Simulation summary

Q: What does r2SCAN give for the strontium beryllium thorium nitride SrBeTh2N4 (Cmcm, #63)?
A: The r2SCAN band gap without spin-orbit coupling is 1.34 eV.

Q: What does r2SCAN give for intermetallic Sr2Pd3Al5 (Ibam, #72)?
A: The plasma frequency is 3.34 eV, the Fermi-surface rms average of vF is 4.46 ×10⁵ m/s, the bulk resistivity × electron mean free path is 21.1 ×10⁻¹⁶ Ω m², the ħω_p,min is 2.84 eV, the highest plasma frequency ωp in any direction is 3.76 eV and the ρ × λ (best axis) is 16.9 ×10⁻¹⁶ Ω m².

Q: What does r2SCAN give for the hafnium titanium tantalum nitride Hf2Ti3TaN6 (C2/m, #12)?
A: The ε1 at 633 nm is -14 and the ε2 at 633 nm is 4.0.

Q: What does r2SCAN give for YScMg2Ag4 (R-3m)?
A: The cell volume per atom is 20.0 Å³/atom.

Task: estimate the r2SCAN result for intermetallic FeAl (P4/mmm, #123).
Answer: maximum ρλ over the transport axes 11.1 ×10⁻¹⁶ Ω m²

Task: estimate the r2SCAN+U result for CsFe(CO3)2 (R-3, #148).
Answer: enthalpy of formation -1.74 eV atom⁻¹

Q: What does r2SCAN+rVV10 give for C5H9CdClN2S3 (P-1, #2)?
A: The cell volume per atom is 13.1 Å³/atom.
Experiment gives it a volume of 13.96 Å³/atom (293 K, diffraction).

Task: estimate the r2SCAN result for intermetallic BaNi2In3 (Cmcm, #63).
Answer: number of electrons in occupied 5p states per In atom 2.5 and centroid of the occupied In 5p PDOS (EF = 0) -2.84 eV